Computed values

YScFe2Ge2C (Cm) was studied in r²SCAN, where its shear modulus equals 68.3 GPa, its elastic modulus (E) equals 171 GPa, its Poisson's ratio equals 0.25, its ρ equals 6.08 g/cm³, its bulk modulus of elasticity equals 114 GPa and its universal elastic anisotropy index equals 0.55. As measured, KB6 (Pm-3m) has a density of 2.29 g/cm³ (CaB6 type, cubic, liquid displacement). potassium hexaboride (Pm-3m) was studied in r²SCAN, where its shear modulus equals 113 GPa, its elastic modulus (E) equals 267 GPa, its Poisson's ratio equals 0.18, its ρ equals 2.31 g/cm³, its bulk modulus of elasticity equals 139 GPa and its universal elastic anisotropy index equals 0.55. Within r²SCAN, Y2ScRu (Pnma) is found to have a shear modulus of 31.2 GPa, an elastic modulus (E) of 81.0 GPa, a Poisson's ratio of 0.30, a ρ of 5.36 g/cm³, a bulk modulus of elasticity of 66.1 GPa and a universal elastic anisotropy index of 0.12. ScZr2Ga (P4/mmm) was studied in r²SCAN, where its shear modulus equals 42.8 GPa, its elastic modulus (E) equals 110 GPa, its Poisson's ratio equals 0.29, its ρ equals 6.03 g/cm³, its bulk modulus of elasticity equals 85.6 GPa and its universal elastic anisotropy index equals 0.58. CeMoBO6 (P21/c) was studied in r²SCAN+U, where its shear modulus equals 38.0 GPa, its elastic modulus (E) equals 100 GPa, its Poisson's ratio equals 0.32, its ρ equals 4.98 g/cm³, its bulk modulus of elasticity equals 88.4 GPa and its universal elastic anisotropy index equals 0.73. When MgFe2O4 (Fd-3m) is measured, the density is 4.52 g/cm³ (spinel, X-ray density) and the bulk modulus is 182 GPa (inverse spinel, powder). When MgFe2O4 (alloy, Fd-3m) is measured, the shear modulus is 80.1 GPa (ultrasonics at 300 MPa). Within r²SCAN+U, magnesium ferrite (Fd-3m) is found to have a shear modulus of 74.0 GPa, an elastic modulus (E) of 194 GPa, a Poisson's ratio of 0.31, a ρ of 4.38 g/cm³, a bulk modulus of elasticity of 174 GPa and a universal elastic anisotropy index of 0.66. Within r²SCAN, Na4Mg3H10 (I4/mmm) is found to have a shear modulus of 28.5 GPa, an elastic modulus (E) of 67.8 GPa, a Poisson's ratio of 0.19, a ρ of 1.47 g/cm³, a bulk modulus of elasticity of 36.2 GPa and a universal elastic anisotropy index of 0.05. MgBeTe2 (Pmn21) was studied in r²SCAN+rVV10, where its shear modulus equals 22.5 GPa, its elastic modulus (E) equals 58.2 GPa, its Poisson's ratio equals 0.30, its ρ equals 4.36 g/cm³, its bulk modulus of elasticity equals 47.2 GPa and its universal elastic anisotropy index equals 0.66. Sr6PtAu5 (Cmmm) was studied in r²SCAN, where its shear modulus equals 20.5 GPa, its elastic modulus (E) equals 53.6 GPa, its Poisson's ratio equals 0.31, its ρ equals 8.74 g/cm³, its bulk modulus of elasticity equals 46.1 GPa and its universal elastic anisotropy index equals 0.01. Sr6IrPd (C2/m) was studied in r²SCAN+rVV10, where its shear modulus equals 11.3 GPa, its elastic modulus (E) equals 28.1 GPa, its Poisson's ratio equals 0.25, its ρ equals 4.11 g/cm³, its bulk modulus of elasticity equals 17.8 GPa and its universal elastic anisotropy index equals 0.50. Within r²SCAN, Mg2Pd5 (C2/c) is found to have a shear modulus of 45.0 GPa, an elastic modulus (E) of 121 GPa, a Poisson's ratio of 0.35, a ρ of 9.00 g/cm³, a bulk modulus of elasticity of 134 GPa and a universal elastic anisotropy index of 0.74. Within r²SCAN+rVV10, KEuS2 (R-3m) is found to have a shear modulus of 25.4 GPa, an elastic modulus (E) of 63.3 GPa, a Poisson's ratio of 0.25, a ρ of 3.94 g/cm³, a bulk modulus of elasticity of 41.5 GPa and a universal elastic anisotropy index of 0.64. GaV3O8 (Cm) was studied in r²SCAN+U, where its shear modulus equals 62.3 GPa, its elastic modulus (E) equals 164 GPa, its Poisson's ratio equals 0.32, its ρ equals 4.26 g/cm³, its bulk modulus of elasticity equals 144 GPa and its universal elastic anisotropy index equals 0.27. MnNi5 (Amm2) was studied in r²SCAN, where its shear modulus equals 83.0 GPa, its elastic modulus (E) equals 217 GPa, its Poisson's ratio equals 0.31, its ρ equals 8.74 g/cm³, its bulk modulus of elasticity equals 190 GPa and its universal elastic anisotropy index equals 0.29. Within r²SCAN, La2CoNi3Sb4 (P-4m2) is found to have a shear modulus of 47.4 GPa, an elastic modulus (E) of 123 GPa, a Poisson's ratio of 0.30, a ρ of 8.15 g/cm³, a bulk modulus of elasticity of 101 GPa and a universal elastic anisotropy index of 0.09. Pd3Cu4Ag (I4/mmm) was studied in r²SCAN, where its shear modulus equals 49.8 GPa, its elastic modulus (E) equals 135 GPa, its Poisson's ratio equals 0.36, its ρ equals 10.5 g/cm³, its bulk modulus of elasticity equals 161 GPa and its universal elastic anisotropy index equals 5.0. Within r²SCAN, CaMgIn5 (P4/mmm) is found to have a shear modulus of 16.7 GPa, an elastic modulus (E) of 43.9 GPa, a Poisson's ratio of 0.32, a ρ of 5.77 g/cm³, a bulk modulus of elasticity of 40.0 GPa and a universal elastic anisotropy index of 0.81. Y3NiAl5 (P-62m) was studied in r²SCAN, where its shear modulus equals 65.5 GPa, its elastic modulus (E) equals 157 GPa, its Poisson's ratio equals 0.20, its ρ equals 4.24 g/cm³, its bulk modulus of elasticity equals 86.9 GPa and its universal elastic anisotropy index equals 0.41. Within r²SCAN+U, Fe(SeO3)2 (P2_1/c) is found to have a shear modulus of 19.7 GPa, an elastic modulus (E) of 47.9 GPa, a Poisson's ratio of 0.22, a ρ of 3.86 g/cm³, a bulk modulus of elasticity of 24.4 GPa and a universal elastic anisotropy index of 4.8. Within r²SCAN, AgCuIn10S16 (P-4m2) is found to have a shear modulus of 25.5 GPa, an elastic modulus (E) of 68.5 GPa, a Poisson's ratio of 0.35, a ρ of 4.82 g/cm³, a bulk modulus of elasticity of 74.3 GPa and a universal elastic anisotropy index of 1.5. In experiments on Ni3C (trigonal, R-3c), the density is 7.957 g/cm³. rhombohedral nickel carbide was studied in r²SCAN, where its shear modulus equals 71.3 GPa, its elastic modulus (E) equals 193 GPa, its Poisson's ratio equals 0.35, its ρ equals 8.15 g/cm³, its bulk modulus of elasticity equals 217 GPa and its universal elastic anisotropy index equals 0.66. Within r²SCAN, SrZnSn (P6_3/mmc) is found to have a shear modulus of 33.6 GPa, an elastic modulus (E) of 80.0 GPa, a Poisson's ratio of 0.19, a ρ of 5.33 g/cm³, a bulk modulus of elasticity of 40.5 GPa and a universal elastic anisotropy index of 0.57. Within r²SCAN, Sc3Cu4Ge2 (P-62m) is found to have a shear modulus of 63.7 GPa, an elastic modulus (E) of 161 GPa, a Poisson's ratio of 0.27, a ρ of 6.23 g/cm³, a bulk modulus of elasticity of 114 GPa and a universal elastic anisotropy index of 0.23. Within r²SCAN, LaMn2Al10 (Cmcm) is found to have a shear modulus of 61.8 GPa, an elastic modulus (E) of 149 GPa, a Poisson's ratio of 0.21, a ρ of 3.97 g/cm³, a bulk modulus of elasticity of 85.6 GPa and a universal elastic anisotropy index of 0.14. Within r²SCAN, Ca3Rh (Pnma) is found to have a shear modulus of 16.9 GPa, an elastic modulus (E) of 43.2 GPa, a Poisson's ratio of 0.28, a ρ of 3.13 g/cm³, a bulk modulus of elasticity of 31.1 GPa and a universal elastic anisotropy index of 0.44. Within r²SCAN+U, BiMnTeO6 (P2_1/c) is found to have a shear modulus of 56.1 GPa, an elastic modulus (E) of 144 GPa, a Poisson's ratio of 0.29, a ρ of 6.88 g/cm³, a bulk modulus of elasticity of 107 GPa and a universal elastic anisotropy index of 0.90. Ca3Mg11 (Immm) was studied in r²SCAN, where its shear modulus equals 12.3 GPa, its elastic modulus (E) equals 32.6 GPa, its Poisson's ratio equals 0.32, its ρ equals 1.68 g/cm³, its bulk modulus of elasticity equals 30.5 GPa and its universal elastic anisotropy index equals 1.8. BaAl(PO4)2 (P-3m1) was studied in r²SCAN, where its shear modulus equals 45.5 GPa, its elastic modulus (E) equals 116 GPa, its Poisson's ratio equals 0.27, its ρ equals 3.62 g/cm³, its bulk modulus of elasticity equals 72.9 GPa and its universal elastic anisotropy index equals 0.86. Within r²SCAN, HfCrB4 (Cmmm) is found to have a shear modulus of 224 GPa, an elastic modulus (E) of 521 GPa, a Poisson's ratio of 0.16, a ρ of 8.53 g/cm³, a bulk modulus of elasticity of 256 GPa and a universal elastic anisotropy index of 0.07. Within r²SCAN+rVV10, SrLaCuSe2S (Cmcm) is found to have a shear modulus of 27.5 GPa, an elastic modulus (E) of 70.5 GPa, a Poisson's ratio of 0.28, a ρ of 5.36 g/cm³, a bulk modulus of elasticity of 53.7 GPa and a universal elastic anisotropy index of 0.92. Within r²SCAN, CaLa2HfO6 (R3) is found to have a shear modulus of 59.3 GPa, an elastic modulus (E) of 152 GPa, a Poisson's ratio of 0.28, a ρ of 6.63 g/cm³, a bulk modulus of elasticity of 106 GPa and a universal elastic anisotropy index of 0.40. YSc5 (P-62m) was studied in r²SCAN, where its shear modulus equals 33.8 GPa, its elastic modulus (E) equals 83.8 GPa, its Poisson's ratio equals 0.24, its ρ equals 3.30 g/cm³, its bulk modulus of elasticity equals 53.3 GPa and its universal elastic anisotropy index equals 0.17.